First-principles data

trigonal hafnium zirconium nitride HfZrN2 (P3m1, trigonal) was studied in MS2 (remark: doubtful: it includes the strain energy of another functional's geometry), where its energy of formation equals -1.87 eV per atom.

triclinic Al4Ga2P2SbAs3 (P1, triclinic) was studied in r²SCAN, where its energy of formation equals -0.53 eV per atom.

triclinic tantalum niobium oxide TaNb5O15 (P1, triclinic) was studied in r²SCAN, where its energy of formation equals -2.92 eV per atom.

Within PBE, FePt2Hg (P4/mmm) is found to have an energy of formation of -0.10 eV per atom.

Within SevenNet-0 (machine-learned potential), a sheet of orthorhombic magnesium tin oxide MgSn2O3 (Cmme, orthorhombic) (1L) (remark: doubtful: it includes the strain energy of another functional's geometry) is found to have an energy of formation of -1.63 eV per atom.

NaLi3TiSe4 (P-43m) was studied in MACE-MPA-0 (machine-learned potential), where its energy of formation equals -1.22 eV per atom.

cubic molybdenum ruthenium silicide MoRuSi (F-43m, cubic) was studied in r²SCAN, where its energy of formation equals -0.29 eV per atom.

D023 zirconium trialuminide (I4/mmm, tetragonal) was studied in PET-OMAD-S (machine-learned potential), where its energy of formation equals -0.49 eV per atom. In the lab, it shows a formation enthalpy of -206.4 kJ/mol, or -0.5348 eV/atom (D023 tetragonal (tI16), 298 K, solution calorimetry in liquid Al).

pyrite-type PtBi2 (Pa-3) was studied in PBEsol, where its energy of formation equals -0.24 eV per atom.

Within PBEsol, SiGe3As4O2 (P1) is found to have an energy of formation of -0.46 eV per atom.

tetragonal Cs2SiCl2F4 (I4/mmm, tetragonal) was studied in LDA, where its energy of formation equals -2.87 eV per atom.

Within WC, high-temperature tetragonal niobium oxyphosphate is found to have an energy of formation of -2.49 eV per atom.